U2Re2C3 (space group C2/m, monoclinic); r2SCAN; shear modulus: 123 GPa; Young's modulus (Y): 302 GPa
Cd2SiAs4 (211) (space group I-4, tetragonal); r2SCAN (remark: perhaps lowered by a distortion); specific surface energy: 0.2 J/m²
FeCr3O6 (space group R3, rhombohedral); r2SCAN+U; calculated density: 5.19 g/cc; ΔE vs. competing phases: 10 meV/atom
TiSnO4 (space group Pbca, orthorhombic); r2SCAN; average volume per atom: 11 A^3/atom
lithium hydride (LiH) (space group Fm-3m, cubic); r2SCAN+rVV10; average volume per atom: 8 A^3/atom [experiment: volume = 8.16 Å³/atom (diffraction)]
LaY3Rh4Te4 (space group P-43m, cubic), temperature: 300; Boltzmann equation in PET-MAD, on a structure that the potential relaxed and DFT didn't; average lattice thermal conductivity at 300 K from the Boltzmann transport equation with a machine-learned potential: 3.02 W/m-K; BTE-calculated κ_latt in the direction of easiest heat flow at 300 K (ML interatomic potential): 3.02 W/m-K; smallest principal value of the MLIP-based BTE lattice thermal conductivity tensor at 300 K: 3.02 W/m-K; lattice thermal conductivity anisotropy ratio κ_max/κ_min at 300 K (BTE, machine-learned potential): 1.00; directionally averaged lattice thermal conductivity κL of the isotopically pure crystal at 300 K from the phonon BTE with an ML potential: 3.04 W/m-K; MLIP-BTE average phonon linewidth normalized by frequency at 300 K: 1.39 %
TiNb2Cu (space group P4/nmm, tetragonal); r2SCAN; superconducting gap variation across the Fermi surface (r2SCAN, SOC-corrected where applicable): 76 %; London magnetic penetration depth of the defect-free crystal (r2SCAN plus any SOC correction): 55 nm; clean-limit coherence length (r2SCAN, with any SOC correction): 25 nm; r2SCAN λ⟨ω²⟩ with spin-orbit correction where applied: 314 meV²; α²F-weighted log-average phonon energy from r2SCAN, including any correction for SOC: 13.4 meV
W2Si3As3SeS3 (space group P-6, hexagonal); r2SCAN+rVV10; average volume per atom: 22 A^3/atom
CaPt2Al2 (105) (space group I4/mmm, tetragonal); r2SCAN; vacuum work function: 3.6 eV
Ir3Ge2Te (space group P2_1/m, monoclinic); r2SCAN+rVV10; enthalpy of formation: -0.2 eV per atom
BiGeTe3 (space group Cmc21), temperature: 900, bands: hse06, carriers: holes, doping: 19; strained cells' levels (r2SCAN, without spin-orbit coupling); deformation potential constant for holes: 4.2 eV
Cd2Sn3O8 (space group C2/m, monoclinic), temperature: 900, bands: hse06, carriers: electrons, doping: 19; AMSET without the carriers' screening of phonons (r2SCAN's bands fitted to HSE06's, with spin-orbit coupling); Seebeck coefficient calculated with AMSET at 900 K and an electron concentration of 10¹⁹ cm⁻³: -259 uV/K; AMSET power factor at 900 K and optimal electron doping: 2.7 μW/(cm K²); AMSET-calculated best-axis power factor (PF) at 900 K, maximized over electron concentration: 2.8 μW/(cm K²); best-to-worst-axis S²σ ratio at 900 K from AMSET, at the electron concentration that maximizes the best-axis S²σ: 1.2; ZT at optimal n-type doping (T = 900 K, assumed κL): 0.20
bismuth chromite (BiCrO3) (space group R3c, rhombohedral); r2SCAN+U; calculated density: 8.58 g/cc; ΔE vs. competing phases: 18 meV/atom [experiment: BiCrO3 (perovskite, C2/c): density = 8.715 g/cm³ (from unit-cell volume)]
barium hexafluorostannate (BaSnF6) (space group R-3, rhombohedral); r2SCAN; optical dielectric constant calculated with r2SCAN: 2.33
Ra3SnS (space group Pnma, orthorhombic); HSE06; calculated band gap: 0.5 eV
W3C2 (space group R-3c); r2SCAN; net spin moment: 0.0 μB per atom